Computed values

Task: estimate the SevenNet-0 (machine-learned potential) result for Ti<sub>3</sub>Nb<sub>3</sub>Ge<sub>2</sub>Si (P-62m).
Answer: elastic modulus C<sub>44</sub> 30.32 GPa, isotropic Poisson ratio (VRH) 0.396, aggregate compressional wave velocity V<sub>P</sub> 5.298 km/s, isotropic aggregate V<sub>S</sub> 2.199 km/s and elastic Debye temperature θ<sub>D</sub> 290.6 K

Q: What does r2SCAN+SOC give for La<sub>4</sub>SbP<sub>2</sub>Te (P2/m)?
A: The DOS within ~0.2 eV of E<sub>F</sub> is 0.322 states/eV per atom.

Q: What does LDA give for Y<sub>2</sub>Au<sub>6</sub>Al (C2/m)?
A: The DOS within ~0.2 eV of E<sub>F</sub> is 0.387 states/eV per atom.

Task: estimate the HSE06+D3(BJ) result for Zr<sub>2</sub>SSe<sub>3</sub> (Cm).
Answer: calculated VBM–CBM gap 0.00 eV

Q: What does SevenNet-l3i5 (machine-learned potential) give for Mn<sub>2</sub>CoInN (P4/mmm)?
A: The frequency of the lowest Γ-point optical mode (negative values denote imaginary frequencies) is 104.5 cm^-1.

Measurements on unstrained Nb (Im-3m) find a volume of 17.98 Å³/atom (diffraction).
Task: estimate the PBEsol result for bcc Nb (-0.8% biaxial strain in the (110) plane).
Answer: V/N 17.4 Å³ per atom

Q: What does PBEsol give for C<sub>6</sub>H<sub>3</sub>I<sub>2</sub>NTe<sub>3</sub> (P-1)?
A: The DOS within ~0.4 eV of E<sub>F</sub> is 0.120 states/eV per atom.

Task: estimate the SevenNet-l3i5 (machine-learned potential) result for K2ZrTaO6 (Fm-3m) (+2.25% biaxial strain in the (001) plane, other dimensions held).
Answer: energy relative to the unstrained structure 16.06 meV per atom and average in-plane stress (tensile positive) 7.592 GPa

Task: estimate the SCAN result for Na<sub>2</sub>HgMnCl<sub>6</sub> (R3) (spins ferromagnetic).
Answer: largest local spin magnetic moment μ<sub>spin</sub> 4.512 μB

Q: What does PBEsol give for BaCdBiCl (P4/nmm) (remark: without LO-TO splitting)?
A: The ω<sub>max</sub>(Γ) is 198 cm^-1.

Q: What does PBEsol give for Sr2TiRuO6 (Fm-3m) (remark: without LO-TO splitting)?
A: The ω<sub>max</sub>(Γ) is 813 cm^-1.

Task: estimate the PET-OMat-S (machine-learned potential) result for MoW (P4/nmm).
Answer: V/N 16.0 Å³ per atom

Task: estimate the LDA result for Sn2Ge5Se7 (R-3m).
Answer: V/N 22.9 Å³ per atom

Q: What does LDA give for MgSc<sub>2</sub>O (R-3m)?
A: The V/N is 16.3 Å³ per atom.

Task: estimate the SG4 result for InAl<sub>2</sub>GaSb<sub>3</sub>As (Pm) (-1% biaxial strain in the (001) plane).
Answer: energy relative to the unstrained structure 1.885 meV per atom and average in-plane stress (tensile positive) -1.018 GPa

Task: estimate the HSE06+D3(BJ) result for C<sub>14</sub>H<sub>10</sub> (P2<sub>1</sub>).
Answer: calculated VBM–CBM gap 3.67 eV